First-principles data

formula  space group  case  lab value  theory  remark  result
CaYO2(O2)  Cm  -  -  r2SCAN  -  density 3.84 g/cm3; energy relative to competing phases 104 meV atom⁻¹; cohesive energy (E_coh) 5.52 eV/atom
Ba3In2O6  I4/mmm, #139  neutral oxygen vacancy (VO), oxygen-rich environment  -  r²SCAN+rVV10  -  energy of formation 3.89 eV
orthorhombic Ag2Se  -  -  -  r²SCAN+rVV10  -  total magnetic moment per atom 0.00 Bohr magnetons per atom
Nb20Ge14C  P31m  -  -  r2SCAN  -  average volume per atom 16.3 Å^3/atom
La4B6O15  C2/c  -  -  r2SCAN  -  K0 158 GPa
MnPdGe  Pnma, #62  -  MnPdGe (P-62m): net moment 1.17 μB/atom (at 6 K)  r2SCAN  the magnetic order is undecided  total magnetic moment per atom 0.00 Bohr magnetons per atom
MgCoAl4(0 2 1) surface  Cmcm, #63  -  -  r2SCAN  -  vacuum work function 3.62 eV
Ba7BeGe8O24  P1  -  -  HSE06  -  ΔHf -2.31 eV/atom
La3SiO2N3  Fmm2, #42  -  -  r2SCAN  -  average volume per atom 14.3 Å^3/atom
defect chalcopyrite CdIn2Se4  I-4  neutral Se vacancy  -  r²SCAN+rVV10  -  M_tot(with vacancy) − M_tot(pristine) 0.00 μB
La4Ga2O9  P21/c, #14  neutral gallium vacancy (VGa), gallium-rich environment  -  r2SCAN  -  energy of formation 7.66 eV
TaGa  Cmcm, #63  -  -  r2SCAN  -  average volume per atom 16.2 Å^3/atom